{"compound": "wurtzite AlAs (10-10)", "system": "10.5 Å film", "experiment": "AlAs (F-43m): electron affinity = 3.5 eV (300 K)", "method": "HSE03", "electron affinity χ [eV]": 3.58}
{"compound": "4Hb-TaSe2", "space_group": "P63/mmc", "experiment": "volume = 21.67 Å³/atom (diffraction)", "method": "LDA", "volume per atom [Å³/atom]": 20.4}
{"compound": "InSe₂Tl (101)", "space_group": "I4/mcm", "system": "7.6 Å film", "experiment": "bulk InSe2Tl (TlSe type, I4/mcm): smallest direct gap = 1.36 eV (single crystal, forbidden direct transition fit, optical absorption)", "method": "LDA", "calculated smallest valence-to-conduction band gap at the same k-point [eV]": 1.329}
{"compound": "BKN₂Na₂", "space_group": "I4/mmm", "system": "Pb_Na, 1 in 10", "method": "LAK", "total spin moment per cell [μB]": 1, "largest atomic spin magnetic moment [μB]": 0.425}
{"compound": "Al₄AsP₂Sb", "space_group": "R3m", "system": "Te_Sb, 1 in 4", "method": "r²SCAN+D3(BJ)-ATM", "energy of substitution [eV]": 0.23}
{"compound": "hexagonal close-packed Ir (10-10)", "system": "11.9 Å film", "method": "GGA-PBE", "mean NN distance [angstrom]": 2.687, "extent of the slab's atomic coordinates along the surface normal [angstrom]": 10.02, "smallest interatomic separation [angstrom]": 2.658}
{"compound": "Cd₂HgSTe₂ (010)", "space_group": "Imm2", "system": "6.7 Å film", "method": "SCAN", "ionization potential (IP) [eV]": 5.32}
{"compound": "rock-salt NZr", "space_group": "Fm-3m", "experiment": "formation enthalpy = -365.3 kJ/mol (298.15 K)", "method": "LDA", "remark": "doubtful: it includes the strain energy of another functional's geometry", "formation energy from the elements [eV per atom]": -2.18}
{"compound": "CuAu-ordered In₀.₅Ga₀.₅P", "method": "GGA-PBEsol", "remark": "doubtful", "εs": 14.0}
{"compound": "Cd₃Se₂Te₂Zn", "space_group": "Cmm2", "system": "V_Cd× (site 1 of 2), 32-atom cell", "method": "GGA-PBE", "remark": "doubtful: the moment doesn't fit the electron count, so bands are partly filled on this k-mesh", "total spin moment per cell [μB]": 0.734, "largest atomic spin magnetic moment [μB]": 0.099}
{"compound": "EuTe (001)", "space_group": "Fm-3m", "system": "9.6 Å film", "method": "GGA-PBEsol", "γ_surf [J/m²]": 0.42}
{"compound": "BiGeS₄Sb", "space_group": "R3m", "method": "LDA", "calculated max. energy gap near EF [eV]": 0.244, "calculated energy gap between occupied and unoccupied states [eV]": 0.244}
{"compound": "In6Al2N7As", "space_group": "Cm", "method": "LDA", "mean density of states in a window of roughly ±0.4 eV centred on EF [states/eV per atom]": 0.064}
{"compound": "cubic Rb₂Se (111)", "system": "18.4 Å film", "method": "HSE06@PBE", "calculated smallest valence-to-conduction band gap at the same k-point [eV]": 2.781}
{"compound": "AuBe (001)", "space_group": "P2₁3", "system": "9.3 Å film", "method": "AM05", "mean density of states in a window of roughly ±0.2 eV centred on EF [states/eV per atom]": 0.346}
{"compound": "GeSe", "system": "Al_Ge in a sheet, 12.5% Al", "method": "HSE", "calculated max. energy gap near EF [eV]": 0.617, "calculated energy gap between occupied and unoccupied states [eV]": 0.000}
{"compound": "LuTaO4", "space_group": "Pc", "system": "(010) surface, 15.1 Å film", "method": "PBE+rVV10L", "remark": "doubtful: it includes the strain energy of another functional's geometry", "γ_surf [J/m²]": 0.80}
{"compound": "Sn3Si4Ge", "space_group": "Cm", "method": "SCAN", "formation energy from the elements [eV per atom]": 0.23}
{"compound": "HfO2", "space_group": "P42/nmc", "system": "(100) surface, 7.2 Å film", "experiment": "HfO2 (phase not stated): electron affinity = 2.7 eV", "method": "GGA-PBE", "electron affinity χ [eV]": 2.09}
{"compound": "half-Heusler HfNiSi (110)", "system": "8.1 Å film", "method": "GGA-PBE", "remark": "doubtful: the gap is so narrow that the bands may be crossed or inverted", "calculated E_gap [eV]": 0.11}
{"compound": "AgBr₂Cl₃Li₂Na₂", "space_group": "Imm2", "method": "r²SCAN", "effective mass of electrons [m0]": 0.45}
{"compound": "HfO₄V", "space_group": "Pmn2₁", "system": "neutral antisite vanadium on the hafnium sublattice, 24-atom cell", "method": "HSE", "remark": "doubtful", "calculated max. energy gap near EF [eV]": 1.302}
{"compound": "In₂Pd (010)", "space_group": "I4/mmm", "system": "7.3 Å film", "method": "optB88-vdW", "electron work function [eV]": 4.30}
{"compound": "C₂N₅Ti₇ (001)", "space_group": "C2/m", "system": "13.2 Å film", "method": "RPBE", "γ_surf [J/m²]": 2.02}